hybrid DFT (HSE06) run on rhombohedral Sr3NiPtO6 (space group R-3c, No. 167), neutral missing strontium atom, supercell size: 44 atoms (remark: doubtful) finished: theoretical widest DOS gap near the Fermi level EF = 1.240 eV
DFT (LDA) run on epsilon-InSe (space group P-6m2) finished: theoretical widest DOS gap near the Fermi level EF = 0.211 eV, theoretical energy separation between the highest filled and lowest empty states = 0.211 eV; vs experiment: band gap 1.31 eV (4 K, near-band-edge photoluminescence peak)
DSH run on triclinic Sc2BiSbTe6 (space group P1, No. 1) finished: theoretical widest DOS gap near the Fermi level EF = 1.146 eV, theoretical energy separation between the highest filled and lowest empty states = 1.146 eV
DD-r2SCANH run on monoclinic InAl5As5Sb (space group Pm, No. 6), neutral arsenic on the aluminum site (site 5 of 5), supercell size: 24 atoms finished: theoretical widest DOS gap near the Fermi level EF = 0.754 eV, theoretical energy separation between the highest filled and lowest empty states = 0.754 eV
hybrid DFT (HSE06) run on hexagonal Ca4OCl6 (space group P63mc, No. 186) finished: theoretical widest DOS gap near the Fermi level EF = 6.742 eV, theoretical energy separation between the highest filled and lowest empty states = 6.742 eV
DD-r2SCANH run on chalcopyrite CdGeP2 (space group I-42d, No. 122), iron substitutional on germanium, substituted fraction x = 1/8 finished: theoretical widest DOS gap near the Fermi level EF = 1.034 eV, theoretical energy separation between the highest filled and lowest empty states = 1.034 eV; vs experiment: undoped CdGeP2 (I-42d): band gap 1.8 eV (0 K)
hybrid DFT (HSE06) run on InGa4Al3N8 (space group Pm), O substituting for N (site 3 of 8), 1 in 16 finished: theoretical widest DOS gap near the Fermi level EF = 2.538 eV, theoretical energy separation between the highest filled and lowest empty states = 0.000 eV
DD-RSH-CAM run on Ga2Al3N5 (space group R3m), neutral N vacancy (site 1 of 5), 40-atom cell (remark: doubtful: the k-mesh, or the interpolation on it, may be too coarse) finished: theoretical widest DOS gap near the Fermi level EF = 2.072 eV, net μ_spin per cell = 0.500 μB, largest atomic spin magnetic moment = 0.072 μB; vs experiment: Al0.6Ga0.4N (alloy, wurtzite, P63mc): band gap 4.72 eV (film, 295 K, optical transmission)
DD-PBE0 run on orthorhombic BaHgSe2 (space group Pmc21, No. 26), cadmium substitutional on mercury (3-fold site), 12.5% Cd substitution finished: theoretical widest DOS gap near the Fermi level EF = 1.739 eV, theoretical energy separation between the highest filled and lowest empty states = 1.739 eV; vs experiment: undoped BaHgSe2 (Pmc21): band gap 1.56 eV (optical diffuse reflectance spectroscopy)
GW (G0W0 from r2SCAN) run on monoclinic Ag4CdGe2S7 (space group Cc, No. 9), tellurium substitutional on sulfur (site 6 of 7), substituted fraction x = 1/14 finished: theoretical widest DOS gap near the Fermi level EF = 1.762 eV, theoretical energy separation between the highest filled and lowest empty states = 1.762 eV
hybrid DFT (HSE06) run on tetragonal Cu2HgSnTe4 (space group I-42m, No. 121), scandium substitutional on tin, substituted fraction x = 1/4 finished: theoretical widest DOS gap near the Fermi level EF = 0.436 eV, theoretical energy separation between the highest filled and lowest empty states = 0.000 eV
hybrid DFT (HSE06) run on PtSe2, sheet finished: theoretical widest DOS gap near the Fermi level EF = 1.943 eV, theoretical energy separation between the highest filled and lowest empty states = 1.943 eV
HISS run on Ba2MnO3 (space group C2/c), La substituting for Ba (site 2 of 2), 1 in 8 (remark: not the ground state; doubtful) finished: theoretical widest DOS gap near the Fermi level EF = 1.896 eV
HISS run on monoclinic In6Ga2As5Sb3 (space group Cm, No. 8) finished: theoretical widest DOS gap near the Fermi level EF = 0.632 eV, theoretical energy separation between the highest filled and lowest empty states = 0.632 eV
vdW-DF run on KAuBr6 (space group P-1), Sr substituting for K, 1 in 4 finished: theoretical widest DOS gap near the Fermi level EF = 1.012 eV, theoretical energy separation between the highest filled and lowest empty states = 0.000 eV
DFT (r2SCAN) run on thortveitite-type In2Ge2O7 (space group C2/m), Si substituting for Ge, 1 in 6 finished: theoretical widest DOS gap near the Fermi level EF = 2.910 eV, theoretical energy separation between the highest filled and lowest empty states = 2.910 eV; vs experiment: undoped In2Ge2O7 (C2/m): band gap 4.43 eV
DFT (r2SCAN) run on monoclinic CsGaSe2 (space group C2, No. 5) finished: theoretical widest DOS gap near the Fermi level EF = 2.974 eV, theoretical energy separation between the highest filled and lowest empty states = 2.974 eV
LC-ωPBE run on tetragonal Cs2TaOCl5 (space group I4mm, No. 107) finished: theoretical widest DOS gap near the Fermi level EF = 9.748 eV, theoretical energy separation between the highest filled and lowest empty states = 9.748 eV
M11 run on rhombohedral BeCd2Zn5Te8 (space group R3m, No. 160), neutral missing tellurium atom (site 3 of 8), supercell size: 48 atoms finished: theoretical widest DOS gap near the Fermi level EF = 6.330 eV, theoretical energy separation between the highest filled and lowest empty states = 6.330 eV
GW (G0W0 from r2SCAN) run on triclinic Cu2CdGeSSe3 (space group P1, No. 1) finished: theoretical widest DOS gap near the Fermi level EF = 0.417 eV, theoretical energy separation between the highest filled and lowest empty states = 0.417 eV
hybrid DFT (HSE06) run on monoclinic Cu3Ga3Se2Te4 (space group Cc, No. 9), antimony substitutional on selenium (site 1 of 2), substituted fraction x = 1/4 (remark: doubtful: the k-mesh, or the interpolation on it, may be too coarse) finished: theoretical widest DOS gap near the Fermi level EF = 0.807 eV
hybrid DFT (HSE06) run on Rb3NaBe2F8 (space group P-3m1), Li substituting for Be, 25% Li finished: theoretical widest DOS gap near the Fermi level EF = 7.719 eV, theoretical energy separation between the highest filled and lowest empty states = 0.356 eV, net μ_spin per cell = 1 μB, largest atomic spin magnetic moment = 0.334 μB
hybrid DFT (HSE06) run on monoclinic MgCdZn6O8 (space group Pm, No. 6), sulfur substitutional on oxygen (site 5 of 8), substituted fraction x = 1/16 finished: theoretical widest DOS gap near the Fermi level EF = 2.161 eV, theoretical energy separation between the highest filled and lowest empty states = 2.161 eV
hybrid DFT (HSE06) run on orthorhombic MgHg3Se2Te2 (space group Pmm2, No. 25), copper substitutional on mercury (next to 2 Se and 2 Te), substituted fraction x = 1/12 finished: theoretical widest DOS gap near the Fermi level EF = 0.444 eV, theoretical energy separation between the highest filled and lowest empty states = 0.000 eV